First-principles data

We ran r2SCAN+rVV10 on FeSeS (space group P2$_1$/c) and found that its total magnetic moment per atom is 0.0 μB/atom.
In experiments on As2Te3 (P21/c), the band gap is 1.0 eV. When As$_2$Te$_3$ (space group P2$_1$/c) is calculated with HSE06, the calculated E$_{gap}$ is 1.1 eV.
We ran r2SCAN on the (130) surface of Nd3ON2 (space group Immm) and found that its surface energy γ is 1.0 J m⁻².
We ran Boltzmann equation in PET-OMat, on a structure that the potential relaxed and DFT didn't on BaFe$_2$O$_4$ (space group P2$_1$) (temperature: 300) and found that its average lattice thermal conductivity at 300 K from the Boltzmann transport equation with a machine-learned potential is 1.11 W/(m·K), its MLIP-BTE lattice thermal conductivity κ$_L$ in the best-conducting direction at 300 K is 1.19 W/(m·K), its MLIP-BTE phonon thermal conductivity at 300 K, minimised over all directions is 1.06 W/(m·K), its highest-to-lowest directional ratio of lattice thermal conductivity κ$_l$ at 300 K obtained by solving the BTE with a machine learning potential (MLP) is 1.12, its isotropic average of κ$_l$ at 300 K in the absence of isotopic disorder (MLFF-based Boltzmann transport calculation) is 1.11 W/(m·K) and its phonon ⟨Γ/ω⟩ at 300 K (MLIP, BTE) is 4.59 %.
When NaBaNb$_2$O$_6$ (space group Fm$\bar{3}$m) is calculated with Meep, on r2SCAN, the polarization extinction ratio (PER) of the wire grid at 248 nm is 23.2 dB and the wire-grid polarizer transmittance at 248 nm is 50 %.
We ran r2SCAN+D4 on W$_4$P$_3$Te$_2$ (space group R3m) and found that its heat of formation is -0.3 eV per atom.
When the (01-1) surface of HgIn6Te4 (space group P-1) is calculated with r2SCAN+rVV10, the surface energy γ is 0.4 J m⁻².
When LaZnSi (space group P-6m2) (spin-orbit: if heavy) is calculated with r2SCAN, the electrical resistivity of a square nanowire 8 nm wide at 300 K (r2SCAN, with any SOC correction) is 68.2 μΩ-cm.
Measurements on ZnCN2 (I-42d) find a band gap of 4.32 eV (indirect gap). We ran GW (G0W0 from r2SCAN) on ZnCN$_2$ (space group I$\bar{4}$m2) (start: r²SCAN) and found that its calculated E$_{gap}$ is 5.1 eV.
When GeSiB$_2$As$_4$O$_{13}$ (space group P1) (gap: HSE06, wavelength: 589, thickness: 500) is calculated with an independent-particle absorption spectrum (r2SCAN, shifted to HSE06's gap), the calculated offset of the absorption edge above E$_g$ is 0.06 eV, the real part of the complex refractive index at 589 nm is 1.60 and the Δn(589 nm) is 0.101.
We ran HSEsol on SrSb2Te8Se2 (space group C2221) and found that its calculated direct gap E$_g$^dir is 1.01 eV, its calculated fundamental gap including spin–orbit effects is 0.63 eV, its density ρ is 5.74 g/cm3 and its ΔE vs. competing phases is 142 meV atom⁻¹.
We ran an index that was given by hand on SnGeO2 (space group P4mm) (gap: HSE06, wavelength: 248, period: 100, width: 30, height: 150) (remark: with an index that was given by hand) and found that its polarization extinction ratio (PER) of the wire grid at 248 nm is 59.6 dB, its wire-grid polarizer transmittance at 248 nm is 41 %, its index of refraction of the film at 248 nm is 2.78 and its imaginary refractive index k of the film at 248 nm is 1.56.
We ran HSE06 on ScSbO$_4$ (space group Pnc2) and found that its calculated direct gap E$_g$^dir is 4.38 eV.
When Sn2GeN4 (space group Fd-3m) is calculated with r2SCAN, the heat of formation is 0.1 eV per atom.
In the lab, CaSb2O6 (P-31m) shows a band gap of 3.6 eV (layered structure). We ran HSE06 on PbSb2O6-type CaSb$_2$O$_6$ (space group P$\bar{3}$1m) and found that its calculated E$_{gap}$ is 4.8 eV.
When ordered Cd$_{0.5}$Zn$_{0.5}$Se (space group P$\bar{4}$m2) is calculated with r2SCAN+rVV10, the heat of formation is -0.8 eV per atom.
We ran AMSET without the carriers' screening of phonons (r2SCAN's bands fitted to HSE06's, with spin-orbit coupling) on Sr$_3$As$_4$ (space group Fdd2) (temperature: 600, bands: hse06, carriers: electrons, doping: 19) and found that its AMSET-calculated electron mobility μ$_e$ at 600 K is 19 cm²/(V s), its electron drift mobility along the second-best axis at T = 600 K from AMSET is 19 cm²/(V s), its POP share of the total electron scattering rate at 600 K (pure crystal) is 97 %, its electron POP scattering rate at 600 K (undoped crystal) is 157.5 per ps, its μ$_e$ (n = 10¹⁹ cm⁻³, 600 K, AMSET) is 17 cm²/(V s) and its AMSET n-type conductivity at 600 K for n = 10¹⁹ cm⁻³ is 26 S/cm.
We ran r2SCAN on AgScS$_2$ (space group R$\bar{3}$m) and found that its bulk elastic modulus is 78 GPa.
We ran r2SCAN+rVV10, for the best-conducting or the mean polarisation on Sr2Hg4Nb3O10 (space group Cmmm) and found that its photon energy for an interband contribution of 1 to the imaginary permittivity (light polarized along the best-conducting direction or polarization-averaged) is 0.46 eV.
We ran r2SCAN on CrF$_2$ (100) (space group P4$_2$/mnm) and found that its surface energy γ is 0.2 J m⁻².
Measurements on SmScO3 (Pnma) find a volume of 12.70 Å³/atom (diffraction). When SmScO3 (space group Pnma) is calculated with r2SCAN, at 300 K with vibrations, the V(300 K) from r2SCAN with phonon contributions is 12.81 Å3/atom.
When CrRh$_3$O$_6$ (space group R3) (temperature: 300) is calculated with Boltzmann equation in r2SCAN (remark: without scattering by spins), the r2SCAN direction-averaged lattice thermal conductivity κ$_L$ at 300 K is 55.7 W/(m·K), the κ$_{lat}$ along the lowest-conductivity axis (T = 300 K, BTE, r²SCAN) is 54.49 W/(m·K) and the ratio of maximum to minimum directional lattice thermal conductivity at 300 K from the Boltzmann transport equation with the r2SCAN functional is 1.07.
When PdPtSe2 (space group Pmmm) is calculated with HSE06, the calculated direct gap E$_g$^dir is 0.76 eV and the calculated fundamental gap including spin–orbit effects is 0.15 eV.
We ran r2SCAN on BaZn2Ga2N4 (space group P42/m) and found that its shear modulus of elasticity is 73 GPa and its Young's modulus (Y) is 186 GPa.